Calculations on BaSiH6 in Fm-3m with RS-DDH yield a calculated Eg of 4.52 eV.

Calculations on Li2MgSiS2Te2 in C2 with LDA yield a calculated Eg of 2.08 eV.

With HSE06, we obtain for Ni3PtSiGe in P-6m2 a calculated Eg of 0.00 eV.

Calculations on Al4B3P3As4 in R3m with HSE06 yield a calculated Eg of 1.22 eV.

Calculations on NiCo3Ge4 in C2/m with PBEsol yield a calculated Eg of 0.00 eV.

Calculations on Sn4CuPd5 in P4/mmm with r2SCAN yield a calculated Eg of 0.00 eV.

Calculations on ScAuTe2 in I-42d with HSE06 yield a calculated Eg of 1.75 eV.

With PBEsol, we obtain for Ti3TaC2Ge2 in Pmm2 (+1.6% strain along the [001] axis, no transverse cell relaxation) a calculated Eg of 0.00 eV.

Calculations on L10 AuCu in P4/mmm (+1.6% uniaxial strain along [110], other dimensions held) with HSE06 yield a calculated Eg of 0.00 eV.

Calculations on HgSrS2O8 in R-3 with HSE06 yield a calculated Eg of 4.68 eV.

Calculations on RuAgF6 in R-3 with HLE17 yield a calculated Eg of 1.40 eV.

Calculations on Bi2Ge2S7 in C2/m with HSE06 yield a calculated Eg of 1.16 eV.

Calculations on Al4B2N2As3P in P1 (external pressure of 10 GPa) with evGW0@r²SCAN yield a calculated Eg of 0.81 eV.

With HSE12s, we obtain for C7H6N4Se3 in P-1 (on the lattice of C7H6N4S3) a calculated Eg of 2.19 eV.

Calculations on V2NbC2 in R-3m with r2SCAN yield a calculated Eg of 0.00 eV.

With LC-ωPBE, we obtain for CaMoS4 in I41/a a calculated Eg of 5.97 eV.

With PBEsol+D3(BJ), we obtain for Al2Au2S3Te in C2 a calculated Eg of 1.34 eV.

Calculations on Ta2O5 in Cmmm (input structure: Cmmm, No. 65) with HSE06@PBE yield a calculated Eg of 3.97 eV. Measurements on Ta2O5 (phase not stated) find a band gap of 4.0 eV (approximate).

With r²SCAN+rVV10, we obtain for ordered Sn0.25Ge0.75S in Pmmm (external pressure of 1.5 GPa) a calculated Eg of 0.00 eV. Experiment gives Sn0.25Ge0.75S (Pnma) a band gap of 1.4 eV (nanostructure, diffuse reflectance).

Calculations on Ge3Bi2Te6 in R-3m (applied [1-100]–[0001] shear of +5.4%) with LDA yield a calculated Eg of 0.58 eV. As measured, unstrained Ge3Bi2Te6 (R-3m) has a band gap of 0.24 eV (0 K, intrinsic conductivity against temperature).

Calculations on GaAlMn2Ge2 in Imma (in the ferromagnetic phase) with AM05 yield a calculated Eg of 0.00 eV.

With PBEsol+DMFT, we obtain for NiCoP in P4/nmm (biaxial ε∥ = +1.5%, (100) plane) a calculated Eg of 0.00 eV.

Calculations on RuSrBa2O6 in Fm-3m with PBEsol+DMFT yield a calculated Eg of 0.00 eV.

Calculations on monoclinic ZrO2 (applied [010]–[100] shear of +1.5%) with r2SCAN yield a calculated Eg of 4.13 eV. As measured, unstrained ZrO2 (P21/c) has a band gap of 5.5 eV.